First-principles data

[r²SCAN, harmonic] magnesium silicide (Mg2Si) in Fm-3m, #225 (remark: without LO-TO splitting): highest zone-center phonon = 285 cm⁻¹; vs expt.: highest zone-centre phonon 266.9 cm⁻¹ (300 K, infrared-active TO mode)